crystal & symmetry & functional & bulk modulus K [GPa] & measured \\
\hline
Al$_8$Cd$_5$Mg$_3$Ac$_4$ & #115 & r²SCAN & 59 & - \\
alpha-GeSe & #62 & r²SCAN & 23 & bulk modulus 37.9 GPa \\
Nb$_2$CrMg$_2$O$_8$ & #14 & r²SCAN+U & 112 & - \\
Ga3AlN4 & Cm & r²SCAN & 201 & - \\
ZnPdAs & #216 & r²SCAN & 117 & - \\
V$_6$Mg$_4$Ca$_5$O$_{24}$ & #98 & r²SCAN+U & 102 & - \\
Al$_3$Zr$_6$MgC$_8$ & #6 & r²SCAN & 197 & - \\
Ca$_3$Li$_2$Ge$_2$Te$_4$Se$_2$ & #166 & r²SCAN+rVV10 & 45 & - \\
Mg3Ga2P4 & I-42m & r²SCAN & 67 & - \\
Zr$_3$Li$_2$N$_4$ & #166 & r²SCAN & 182 & - \\
PbAgO$_2$ & #166 & r²SCAN & 88 & - \\
Ti3Sn & Cmcm & r²SCAN & 117 & - \\
PdZn$_2$O$_3$ & #115 & r²SCAN & 159 & - \\
Ru$_3$ZrC & #221 & r²SCAN & 277 & - \\
Mn$_4$Li$_3$As$_4$ & #111 & r²SCAN & 40 & - \\
TaZn$_2$N$_3$ & #44 & r²SCAN & 161 & - \\
MgAl4 & I4/mmm & r²SCAN & 78 & - \\
Zr$_2$Te$_3$ & #148 & r²SCAN+rVV10 & 58 & - \\
SnInS$_2$ & #166 & r²SCAN+rVV10 & 64 & - \\
NbScC$_2$ & #166 & GGA-PBEsol & 240 & - \\
CrO$_3$ & #62 & r²SCAN+rVV10 & 26 & - \\
A15 Ta3Ge & Pm-3n & r²SCAN & 201 & - \\
CrLiSb$_4$O$_8$ & #117 & r²SCAN & 58 & - \\
NaAlS2 & Pbca & r²SCAN+rVV10 & 38 & - \\